Computed values

compound & symmetry & case & functional & result & experiment \\
\hline
Nb$_{2}$B (niobium boride) & #160 & in the Zr$_{2}$B lattice & hybrid DFT (HSE06) & average DOS within approximately ±0.2 eV of the Fermi level 0.649 states/eV per atom & - \\
intermetallic Sc$_{3}$Zn$_{2}$Ga & #123 & - & DFT (PBEsol) & average DOS within approximately ±0.2 eV of the Fermi level 0.811 states/eV per atom; Voigt–Reuss–Hill shear modulus 46.27 GPa; Hill Young's modulus E$_{H}$ 117.4 GPa; elastic constant C$_{11}$ 113.9 GPa; elastic constant C$_{12}$ 68.32 GPa; elastic constant C$_{13}$ 71.84 GPa & - \\
SnGe$_{2}$ (tin germanide) & #141 & - & DFT (PBEsol) & average DOS within approximately ±0.2 eV of the Fermi level 0.085 states/eV per atom & - \\
Zr$_{4}$CN$_{3}$ & #221 & - & DFT (PBEsol) & average DOS within approximately ±0.2 eV of the Fermi level 0.287 states/eV per atom & - \\
ZrWCoSi$_{2}$ (zirconium tungsten cobalt silicide) & #119 & (110) plane strained biaxially by -3% & DFT (PBEsol) & average DOS within approximately ±0.2 eV of the Fermi level 0.843 states/eV per atom; spin polarization P close to the Fermi level -25.23 %; maximum site-projected spin moment 0.635 Bohr magnetons; strain energy per atom 28.83 meV/atom; mean in-plane normal stress in the tension-positive convention -10.38 GPa & - \\
Ba2Cu2CoO2S2 & I4/mmm & - & EV93 & average DOS within approximately ±0.2 eV of the Fermi level 0.328 states/eV per atom; spin polarization P close to the Fermi level -58.70 %; maximum site-projected spin moment 1.936 Bohr magnetons & ordered moment 4.45 μB (for Co, powder neutron diffraction) \\
intermetallic CaCu & #63 & in the SrCu lattice & DFT (PBEsol) & average DOS within approximately ±0.2 eV of the Fermi level 0.558 states/eV per atom; average band velocity magnitude at E$_{F}$ 5.386 10⁵ m/s; polarization-averaged intraband plasma energy 4.626 eV; directionally averaged resistivity–mean free path product 15.35 10⁻¹⁶ Ω m² & - \\
intermetallic Pd$_{5}$Cd & #65 & - & hybrid DFT (HSE06) & average DOS within approximately ±0.2 eV of the Fermi level 0.623 states/eV per atom & - \\
Ni2CuIn & P4/mmm & - & hybrid DFT (HSE06) & average DOS within approximately ±0.2 eV of the Fermi level 0.229 states/eV per atom; average band velocity magnitude at E$_{F}$ 6.862 10⁵ m/s & - \\
ZnSc$_{4}$C$_{2}$S & #187 & - & optPBE-vdW & average DOS within approximately ±0.2 eV of the Fermi level 0.795 states/eV per atom & - \\
intermetallic ScPt$_{6}$Al & #123 & - & WC & average DOS within approximately ±0.2 eV of the Fermi level 0.643 states/eV per atom & - \\
ZrTi$_{3}$Si$_{4}$ (zirconium titanium silicide) & #8 & uniaxial [100] strain of -1% & r²SCAN+D3(BJ) & average DOS within approximately ±0.2 eV of the Fermi level 0.362 states/eV per atom; strain energy per atom 0.884 meV/atom; stress along the uniaxial loading direction (positive for tension) -1.771 GPa & - \\